Experimentally, BiI (C2/m) has a band gap of 0.09 eV (ARPES). r²SCAN0 predicts that beta-BiI [C2/m] has a calculated min. direct gap of 1.971 eV.
HSE06@PBE gives SeO₂ [Pmc2₁] (+2% biaxial strain parallel to (001), zero out-of-plane strain) (remark: doubtful: the step to a band edge, which was taken from another method's bands, may not hold here) a calculated min. direct gap of 5.054 eV.
HSE06@PBE gives Mo₄SSeTe₆ [Pm] (uniaxial strain ∥ [010]: +1.5%, transverse dimensions constant) a calculated min. direct gap of 1.321 eV.
Measurements on HfO2 (P21/c) find a smallest direct gap of 5.61 eV (monoclinic, powder, 300 K, diffuse reflectance). HSE06@PBE predicts that monoclinic HfO₂ has a calculated min. direct gap of 6.023 eV.
DFT-HSE06 gives the magnesium cadmium mercury oxide Mg₂Cd₃Hg₃O₈ [Pm] a calculated min. direct gap of 0.915 eV.
PBE0 gives Sr₄IBr₇ [Cm] a calculated min. direct gap of 5.835 eV.
DFT (LDA) predicts that the zirconium titanium oxide ZrTi₃O₈ [P-4m2] has a calculated min. direct gap of 2.136 eV.
mBJ predicts that the copper calcium tin selenide Cu₂CaSnSe₄ [I-42m] has a calculated min. direct gap of 0.935 eV.
Experiment gives PbBiO2Cl (Cmcm) an optical gap of 2.45 eV (at an unstated temperature, by diffuse reflectance, on a powder). DFT-HSE06 predicts that PbBiO₂Cl [Cmcm] (shear strain of +6.75% between the [010] and [001] directions) has a calculated min. direct gap of 3.103 eV.
PBE0 gives TiSiC₂ [P6₃mc] (uniaxially strained by -1.5% along [0001]) a calculated min. direct gap of 2.812 eV.
HSE06@PBE predicts that the barium strontium zirconium oxide BaSrZr₂O₆ [P4/mmm] has a calculated min. direct gap of 5.198 eV.
HSE06@PBE predicts that InGaPAs [R3m] (uniaxially strained by +1.5% along [11-20]) has a calculated min. direct gap of 0.595 eV.
In the lab, ZnS (β, F-43m) shows a band gap of 3.54 eV (300 K). DFT-PBEsol predicts that 15R-ZnS (initial space group R3m, form 2) has a calculated min. direct gap of 2.115 eV.
DFT-PBE predicts that CaHBO3 [P21/c] (+1% biaxial strain in the (001) plane) has a calculated min. direct gap of 4.923 eV.
GW (G₀W₀@PBE) predicts that InBNP [P-6m2] (1 GPa) has a calculated min. direct gap of 1.067 eV.
DFT-HSE06 gives Al₂NP [R3m] a calculated min. direct gap of 0.310 eV.
vdW-DF-cx gives Zn2SnGeO6 [R3] (+1.6% biaxial strain in the (0001) plane) a calculated min. direct gap of 1.311 eV.
DFT (LDA) gives a two-dimensional structure of silver bismuth chloride AgBiCl₄ (uniaxial ε = +2% along the shortest lattice translation) a calculated min. direct gap of 1.448 eV.
WC gives the thallium scandium fluoride TlScF₄ [P4/mmm] a calculated min. direct gap of 4.459 eV.
DFT-PBE predicts that the scandium indium nitride Sc₃InN₄ [C2/m] (uniaxially strained by +0.75% along [001]) has a calculated min. direct gap of 0.972 eV.
HSE06@PBE predicts that Li₆NBr₃ [Fm-3m] (16 GPa) has a calculated min. direct gap of 3.625 eV.
HSE06@PBE gives the indium gallium aluminum oxide In₂GaAlO₆ [R3] a calculated min. direct gap of 3.807 eV.
DFT-HSE06 predicts that MgHfO3 [R3m] has a calculated min. direct gap of 4.118 eV.
DFT-r2SCAN gives a two-dimensional structure of indium telluride InTe a calculated min. direct gap of 1.970 eV.
HSE06@PBE gives Cs₂Pb₂Cl₅Br [Cmmm] a calculated min. direct gap of 2.558 eV.
DFT-r2SCAN gives K2NiF4-type Ba₂SnO₄ (+1.5% equibiaxial strain in (001)) a calculated min. direct gap of 3.560 eV.
DFT-PBEsol gives the potassium sodium bismuth oxide KNaBi₂O₆ [R3] (using the KNaNb₂O₆ cell parameters) a calculated min. direct gap of 1.703 eV.
DFT-PBE predicts that the beryllium cobalt oxide BeCo₂O₃ [Imm2] (remark: doubtful) has a calculated min. direct gap of 0.340 eV.
DFT-PBEsol gives the scandium indium nitride Sc₄InN₅ [C2/m] (+1% equibiaxial strain in (001)) a calculated min. direct gap of 1.278 eV.
rev-vdW-DF2 predicts that TeBr2 [P42/mnm] (at 2 GPa) has a calculated min. direct gap of 0.647 eV.
DFT (LDA) predicts that CaMg₂PBi [P3m1] has a calculated min. direct gap of 0.693 eV.
Experimentally, unstrained PbS (rocksalt, Fm-3m) has a smallest direct gap of 0.41 eV (300 K, direct). GW (G₀W₀@PBE) gives galena (PbS) (uniaxially strained by +2.4% along [111]) a calculated min. direct gap of 0.821 eV.